Computed values

compound  space group  case  method  remark  result  measured
hcp Zn  P63/mmc  -  r2SCAN meta-GGA  -  unit-cell edge length a 2.622 Å; lattice constant c 4.823 Å; mass density 7.559 g/cc; average nearest-neighbour interatomic distance 2.622 Å; average bond length from Zn to its 12 closest atoms 2.735 Å  a = 2.66, c = 4.93 Å, density 7.13 g/cm³ (at STP)
CaAuAs  F-43m, #216  -  WC  -  D(E) averaged from about 0.2 eV below to about 0.2 eV above E_F 0.061 states/eV per atom  -
Ga-I  -  -  r2SCAN meta-GGA  -  D(E) averaged from about 0.2 eV below to about 0.2 eV above E_F 0.154 states/eV per atom; mean carrier speed at the Fermi energy 8.248 10⁵ m/s; orientationally averaged unscreened plasma frequency 5.480 eV; direction-averaged ρλ 21.06 10⁻¹⁶ Ω m²  -
hexagonal ZnS  -  -3% biaxial strain in (0001), no Poisson relaxation  Stillinger-Weber (force field)  -  E(ε) − E(0) 29.16 meV per atom; mean in-plane stress (negative in compression) -9.925 GPa  -
zinc-blende GaAs  F-43m  -1.2% biaxial strain in the (001) plane  HSE03  -  theoretical VBM–CBM gap 1.3 eV  unstrained GaAs (F-43m): band gap 1.43 eV (bulk)
LiBeSb  P4/nmm, #129  -  DFT-LDA  -  mean atomic volume 17 A^3/atom  LiBeSb (P63mc): volume 16.78 Å³/atom (diffraction)
β-KBiS2  -  -  GLLB-SC  doubtful  harmonic average of the effective mass of holes over crystal directions 1.774 m_0  -
RhNiTi2  P4/mmm, #123  lattice parameters set to RhNiAl2 values  r2SCAN meta-GGA  doubtful  mean carrier speed at the Fermi energy 3.221 10⁵ m/s  -
CaCuSe2  P4/mmm, #123  -  GGA-PBEsol  without LO-TO splitting  highest-frequency Γ mode without LO–TO splitting 246 cm⁻¹  -
fcc Ca  Fm-3m  +2% biaxial strain in the (111) plane, other dimensions held  GGA-PBEsol  doubtful  basal-plane Drude plasma energy ħω_p 4.188 eV  -
BeSO4  I-4, #82  ε_biax = -2% in the (001) plane  DFT-LDA  -  mean atomic volume 11 A^3/atom  unstrained BeSO4 (I-4): volume 11.59 Å³/atom (diffraction)
NaNCO  R3m, #160  +1.5% biaxial strain in (0001), no Poisson relaxation  r2SCAN meta-GGA  -  theoretical minimum vertical band gap 5.142 eV  -
In2BPAs2  I-4m2, #119  -  GGA-PBEsol  -  mean atomic volume 22 A^3/atom  -
wurtzite BN  -  -  rev-vdW-DF2  -  longitudinal sound velocity v_l (polycrystalline) 16.00 km s⁻¹; polycrystalline transverse sound velocity 10.53 km s⁻¹; Debye temperature (elastic) 1895 K  longitudinal speed of sound 16000 m/s, or 16 km/s (wurtzite, orientational average, inelastic X-ray scattering), transverse speed of sound 11450 m/s, or 11.45 km/s (wurtzite, orientational average, inelastic X-ray scattering), Debye temperature 1400 K (wurtzite, 300 K)
IrRhAl2  P4/mmm  1 + 1 superlattice  r2SCAN meta-GGA  -  formation energy per atom -1.1 eV atom⁻¹  -
MgCd2Te3  I-4m2, #119  -  GGA-PBEsol  -  lowest zone-centre optic mode frequency (negative when imaginary) 34.81 cm⁻¹; average κ_L at 300 K 4.470 W/m-K; in-plane (⊥ c) lattice thermal conductivity at 300 K 4.871 W/m-K; mean κ_lat of the monoisotopic crystal at T = 300 K 4.547 W/m-K  -
Nb2C  P-3m1, #164  under 12 GPa pressure  r2SCAN meta-GGA  -  mean atomic volume 13 A^3/atom  -
ordered AlP0.5As0.5  P3m1, #156  ε_biax = -2.4% in the (11-20) plane  GFN1-xTB (tight binding)  -  E(ε) − E(0) 9.677 meV per atom; mean in-plane stress (negative in compression) -2.934 GPa  -
AlIn2P2As  I-4m2, #119  -  PET-OMAD-S (machine-learned potential)  -  formation energy per atom -0.3 eV atom⁻¹  -
fluorite CdF2  -  under 3 GPa pressure  r2SCAN meta-GGA  -  mean atomic volume 13 A^3/atom  CdF2 (Fm-3m) at ambient pressure: volume 13.03 Å³/atom (diffraction)
ordered Ta0.5Nb0.5C  P-6m2, #187  -  r2SCAN meta-GGA  -  formation energy per atom -0.6 eV atom⁻¹  -
NbW3  Pm-3m, #221  -  GGA-PBEsol  -  mean atomic volume 16 A^3/atom  -
B2NP  Cm  +1.5% uniaxial strain along [010]  DFT-LDA  -  E(ε) − E(0) 3.282 meV per atom; uniaxial normal stress (compression negative) 7.460 GPa  -
wurtzite InN  -  ε_biax = +3.6% in the (0001) plane  GGA-PBEsol  -  unit-cell edge length a 3.658 Å; lattice constant c 5.531 Å; mass density 6.674 g/cc; average nearest-neighbour interatomic distance 2.177 Å; d_min(In–first shell) 2.177 Å; longest center-to-vertex distance in the In coordination polyhedron 2.193 Å  unstrained InN (P63mc): a = 3.533, c = 5.693 Å (300 K), density 6.88 g/cm³
VNbCO  P3m1, #156  -  r2SCAN meta-GGA  -  D(E) averaged from about 0.2 eV below to about 0.2 eV above E_F 0.310 states/eV per atom; mean carrier speed at the Fermi energy 3.439 10⁵ m/s; orientationally averaged unscreened plasma frequency 3.256 eV; basal-plane Drude plasma energy ħω_p 3.637 eV; ħω_p,c 2.312 eV; direction-averaged ρλ 18.05 10⁻¹⁶ Ω m²  -
TiMoSi  P3m1  -  PET-OMat-S (machine-learned potential)  without LO-TO splitting  highest-frequency Γ mode without LO–TO splitting 401 cm⁻¹  -
purple plague (AuAl2)  Fm-3m, #225  under 10 GPa pressure  MACE-MPA-0 (machine-learned potential)  -  mean atomic volume 17 A^3/atom  AuAl2 (Fm-3m) at ambient pressure: volume 18.00 Å³/atom (diffraction)
TiMoN  I41md, #109  -  GGA-PBEsol  -  ρ_0λ within the basal plane 10.60 10⁻¹⁶ Ω m²; bulk resistivity × MFP, c direction 19.53 10⁻¹⁶ Ω m²; polycrystalline transverse sound velocity 3.438 km s⁻¹; Debye temperature (elastic) 501.9 K  -
Zr2NbB6  R-3m, #166  -  GGA-PBE  -  formation energy per atom -0.9 eV atom⁻¹  -
W4Nb  R-3m, #166  -  GGA-PBEsol  -  lowest zone-centre optic mode frequency (negative when imaginary) 161.4 cm⁻¹; phonon-limited in-plane resistivity ρ_ab at 300 K 4.285 μΩ-cm; phonon resistivity ρ_ph parallel to c at T = 300 K 4.132 μΩ-cm; electron-phonon coupling constant λ 0.204; electronic MFP λ_e (T = 300 K) 22.99 nm  -
periclase (MgO)  -  ε_biax = -1% in the (001) plane  GGA-PBEsol  -  arithmetic mean of the Voigt and Reuss shear moduli 130.0 GPa; aggregate Young's modulus Y (VRH) 309.4 GPa; E(ε) − E(0) 2.004 meV per atom; mean in-plane stress (negative in compression) -3.474 GPa; isotropic Poisson ratio (VRH) 0.190  unstrained MgO (Fm-3m): shear modulus 129 GPa, Young's modulus 332 GPa (298 K, Irtran 5), Poisson's ratio 0.18 (295 K, Voigt-Reuss-Hill average of measured elastic constants)
LiF  Fm-3m  +0.5% uniaxial strain along [001]  GW (G0W0 from PBE)  -  theoretical VBM–CBM gap 13.5 eV  unstrained LiF (Fm-3m): band gap 13.7 eV (single crystal, optical absorption)